With DFT (PBE), we obtain for Ag11CuSn4 (space group #6) (biaxially strained by -2% in the (001) plane) an E(ε) − E(0) of 5.116 meV atom⁻¹ and an average in-plane normal stress (+ tensile, − compressive) of -1.966 GPa.
With r2SCAN+D3(BJ), we obtain for VW3S8 (space group #25) (at 8 gigapascals) a cell volume per atom of 16 Å³/atom.
Calculations on BiSbTe2 (space group #156) (biaxially strained by -1.2% in the (0001) plane) with PBE+D3(BJ) yield a lowest ω_opt(Γ) (< 0 if imaginary) of 21.49 cm⁻¹.
Calculations on PdS (space group P42/mmc) with r2SCAN meta-GGA yield a cell volume per atom of 19 Å³/atom. Experimentally, PdS (P42/m) has a volume of 17.07 Å³/atom (diffraction).
Calculations on Ga2PAs (space group Pmn21) (+0.8% uniaxial strain along [010]) with HSE06@PBE yield a calculated band-gap energy of 1.9 eV. Experimentally, unstrained Ga2PAs (alloy, F-43m) has a band gap of 2.0 eV (300 K).
Calculations on ordered W0.25Mo0.75Te2 (space group #25) (biaxially strained by +0.8% in the (010) plane) with DFT (PBE) yield a calculated smallest direct gap of 0.841 eV.
Calculations on WMoGeSi3 (space group Amm2) with MACE-MPA-0 (machine-learned potential) yield a cell volume per atom of 14 Å³/atom.
With DFT (PBEsol), we obtain for rock-salt titanium nitride (space group #225) a lattice constant a of 4.204 Å, a theoretical density of 5.531 g/cc and an average nearest-neighbor distance of 2.102 Å. Experiment gives it a = 4.25 Å (B1) and a density of 5.39 g/cm³ (B1, 298 K, composition about TiN0.97).
With PBE+D3(BJ), we obtain for ordered Cd0.5Zn0.5Te (space group #115) (biaxially strained by -1.2% in the (110) plane) a calculated smallest direct gap of 0.879 eV.
Calculations on Cs3ZnCl5 (space group I4/mcm) (on the lattice of Rb3ZnCl5) with DFT (PBEsol) yield a calculated band-gap energy of 4.5 eV.
With DFT (PBEsol), we obtain for SiTe2 (silicon ditelluride) (space group #122) (remark: doubtful) an average high-frequency dielectric constant of 9.998 and a directionally averaged long-wavelength refractive index of 3.162.
With r2SCAN meta-GGA, we obtain for AgCuIn (space group #107) (uniaxial [001] strain of +1%, laterally clamped) an electronic DOS in a window of about ±0.2 eV centered on the Fermi energy of 0.237 states/eV per atom and an average Fermi velocity of 12.60 10⁵ m/s.
Calculations on GaAlTe3 (space group #74) with DFT (PBEsol) yield a cell volume per atom of 28 Å³/atom.
With DFT (PBEsol), we obtain for K2SbNbO6 (space group #25) a longest Nb bond length in the first coordination shell of 2.120 Å.
With GFN1-xTB (tight binding), we obtain for an isolated sheet of TiPt2S2Se4 (-1% uniaxial strain along the shortest lattice vector) (remark: doubtful) an electron band mass of 5.66 mₑ.
Calculations on HfWO4 (space group #7) ((100) biaxial strain, ε∥ = -2.25%, ε⊥ = 0) with DFT (PBE) (remark: doubtful: the gap is so narrow that the bands may be crossed or inverted) yield a calculated band-gap energy of 0.1 eV.
With HSE06@PBE, we obtain for zinc-blende aluminum phosphide (space group #216) a calculated band-gap energy of 2.4 eV. As measured, AlP (F-43m) has a band gap of 2.43 eV.
Calculations on Mg3ZnO4 (space group Imm2) (-2% uniaxial strain along [100]) with DFT (PBE) yield a harmonic average of the effective mass of holes over crystal directions of 2.040 mₑ, an E(ε) − E(0) of 1.521 meV atom⁻¹ and an applied uniaxial stress (σ > 0 for tension) of -2.060 GPa.
With PBEsol+U, we obtain for ZnV2P4O14 (space group #2) a highest spin moment of any atom of 1.889 μ_B.
With GLLB-SC, we obtain for ZnSnO2 (space group #99) (at 6 gigapascals) (remark: doubtful) a harmonic average of the effective mass of holes over crystal directions of 0.579 mₑ.
Calculations on Co2PdNi (space group #166) with DFT (PBEsol) yield a net magnetic moment μ of 1.1 μB per atom.
With r2SCAN meta-GGA, we obtain for ordered Cd0.75Zn0.25Te (space group #8) (biaxially strained by +1.5% in the (001) plane) an electron band mass of 0.10 mₑ.
Calculations on ordered Hf0.4Zr0.6N (space group #166) (-0.5% [010] uniaxial strain) with PET-OMAD-S (machine-learned potential) yield an E(ε) − E(0) of 0.288 meV atom⁻¹ and an applied uniaxial stress (σ > 0 for tension) of -1.593 GPa.
With PBE+U, we obtain for ordered Ba0.5Sr0.5CoF4 (space group #11) a highest spin moment of any atom of 2.780 μ_B.
Calculations on InFe3O6 (space group #12) with r2SCAN meta-GGA yield a net magnetic moment μ of 0.0 μB per atom.
Calculations on Ir3VO8 (space group #65) with PET-OMat-S (machine-learned potential) yield a B0 of 234 GPa.
With DFT (PBEsol), we obtain for Sr2TiRuO6 (space group #123) (remark: doubtful) a cell volume per atom of 12 Å³/atom.
With DFT-LDA, we obtain for ordered Ge0.625Si0.375 (space group #156) (biaxially strained by +1.5% in the (0001) plane) a lowest ω_opt(Γ) (< 0 if imaginary) of 55.63 cm⁻¹.
With DFT (PBEsol), we obtain for Fe2PtPd (space group #47) (cell parameters taken from Fe2PtNi) an electronic DOS in a window of about ±0.2 eV centered on the Fermi energy of 0.597 states/eV per atom, an average Fermi velocity of 4.738 10⁵ m/s, a spin polarization P close to the Fermi level of -30.63 % and a highest spin moment of any atom of 2.773 μ_B.
With SevenNet-0 (machine-learned potential), we obtain for CaTiO2Te (space group #156) (remark: without LO-TO splitting) a top zone-centre optical mode of 529 cm⁻¹.
With PBE+D3(BJ), we obtain for a sheet of BeSiCS (remark: doubtful) an ionization potential of 4.6 eV.
With PET-MAD-S 1.6 (machine-learned potential), we obtain for fcc copper (at 7.5 gigapascals) a cell volume per atom of 11 Å³/atom. In the lab, Cu (Fm-3m) at ambient pressure shows a volume of 11.81 Å³/atom (diffraction).